When a trigonal Sn5As6(0001) slab (No. 164) is calculated with RPBE, the DFT-RPBE CO adsorption energy is -0.01 eV, the DFT-RPBE COOH adsorption energy is 0.62 eV and the difference in adsorption energies ΔΔE_ads(CO − COOH) at the RPBE level is -0.63 eV.

We ran r2SCAN+rVV10 on orthorhombic Al2CuRh (No. 67) and found that its density ρ is 6.99 g/cm³, its E_hull (compound itself excluded from the hull) is -39 meV atom⁻¹, its cohesive energy is 5.10 eV/atom and its N(EF) is 0.08 per eV per atom.

We ran r2SCAN on monoclinic Na23AgC12N24 (No. 8) and found that its EST(h⁺) is 0.90 eV and its hole polaron level depth (ε_pol − E_VBM) is 1.94 eV.

When Cu23ZnAs7PoS32 (Cm) is calculated with r2SCANh, the formation energy is -0.3 eV/atom.

When monoclinic V6CN (No. 6) is calculated with r2SCAN, the mean atomic volume is 11 A^3/atom.

When Mn4Al5Sn (P4/nmm) is calculated with r2SCAN, the largest atomic magnetic moment is 3.16 Bohr magnetons, the magnetization is 0.00 T, the abs((N_↑ − N_↓)/(N_↑ + N_↓)) at EF is 0.00 % and the FM stabilisation energy against the most favourable competing order is -29 meV per magnetic atom.

We ran r2SCAN on tetragonal Ni4W2Ta3 (No. 123) and found that its B0 is 250 GPa.

We ran r2SCAN on perovskite VCdO3 (No. 62) and found that its formation energy is -2.1 eV/atom.

We ran r2SCAN on triclinic Er3As5O12 (No. 1) and found that its B0 is 74 GPa.

When hexagonal AlNi6Nb (No. 194) is calculated with r2SCAN, the density ρ is 8.55 g/cm³, the E_hull (compound itself excluded from the hull) is 8 meV atom⁻¹, the cohesive energy is 5.11 eV/atom and the N(EF) is 0.18 per eV per atom.

We ran HSE06 on rhombohedral AlMg3K24I32 (No. 160) and found that its calculated band gap is 1.6 eV.

When a tetragonal WEr4N4(001) slab (No. 129) is calculated with r2SCAN, the work function φ is 2.6 eV.

We ran r2SCAN on a monoclinic Nb24As17S10(001) slab (No. 8) and found that its surface energy σ is 0.1 J/m².

We ran r2SCAN+rVV10 on 2H-MoSeS (P63mc) and found that its calculated band gap is 0.9 eV. Experimentally, MoSeS (Janus 1H monolayer, P3m1) has an optical gap of 1.75 eV (monolayer, 77 K, photoluminescence).

We ran HSE06 on monoclinic Tb2SiO5 (No. 14) and found that its mean atomic volume is 13 A^3/atom.

When Y2MgBe2Si2O10 (P21/c) is calculated with HSE06, the calculated smallest direct band-gap energy Eg,dir is 6.83 eV.

We ran r2SCAN+rVV10 on an orthorhombic TiSb2(101) slab (No. 62) and found that its surface energy σ is 0.9 J/m².

When orthorhombic MoNbZr4C2N2 (No. 51) is calculated with r2SCAN, the net magnetization is 0.0 Bohr magnetons per atom.

When the (110) surface of Rb2BeSe2 (Ibam) is calculated with r2SCAN+rVV10, the surface energy σ is 0.3 J/m².

We ran r2SCAN on Pt3Ga2Si4 (I4/mmm) and found that its mean atomic volume is 16 A^3/atom.

When the (10-12) surface of LaP (P63/mmc) is calculated with r2SCAN, the surface energy σ is 0.9 J/m².

When cubic AuPdSc2 (No. 225) is calculated with r2SCAN, the net magnetization is 0.0 Bohr magnetons per atom.

We ran r2SCAN on the (10-11) surface of YZr2 (P6/mmm) and found that its r2SCAN molecular adsorption energy of CH4 is -0.20 eV.

We ran r2SCAN on Be6BCl3F12 (R3m) and found that its formation energy is -3.1 eV/atom.

We ran r2SCAN+rVV10 on triclinic MoCd8Hg3AsTe8Se3 (No. 1) and found that its density ρ is 6.31 g/cm³, its E_hull (compound itself excluded from the hull) is 151 meV atom⁻¹ and its cohesive energy is 2.39 eV/atom.

When hexagonal V4C3Te (No. 194) is calculated with r2SCAN, the density ρ is 6.78 g/cm³, the E_hull (compound itself excluded from the hull) is 271 meV atom⁻¹, the cohesive energy is 5.84 eV/atom and the N(EF) is 0.67 per eV per atom.

When a rhombohedral ZnRh2Te(10-17) slab (No. 166) is calculated with RPBE, the H adsorption energy (RPBE) is -0.40 eV, the DFT-RPBE OOH adsorption energy is 3.61 eV and the relative adsorption energy Ead(H) − Ead(OOH) at the RPBE level is -4.01 eV.

When cubic perovskite CdCsBr3 (No. 221) is calculated with r2SCAN+rVV10, the B0 is 32 GPa.

We ran r2SCAN on an orthorhombic NiLuEr(210) slab (No. 62) (non-spin-polarized) and found that its work function φ is 3.5 eV.

When a monoclinic Ir9Rh14Tb8Ba4(001) slab (No. 10) is calculated with r2SCAN, the surface energy σ is 0.9 J/m².

When LuAgOTe (P4/nmm) is calculated with HSE06, the calculated smallest direct band-gap energy Eg,dir is 1.94 eV and the bandgap calculated with spin–orbit coupling (SOC) is 1.66 eV.

We ran r2SCAN+rVV10 on cubic AlCsO2 (No. 227) and found that its density ρ is 4.80 g/cm³, its E_hull (compound itself excluded from the hull) is -167 meV atom⁻¹ and its cohesive energy is 5.39 eV/atom.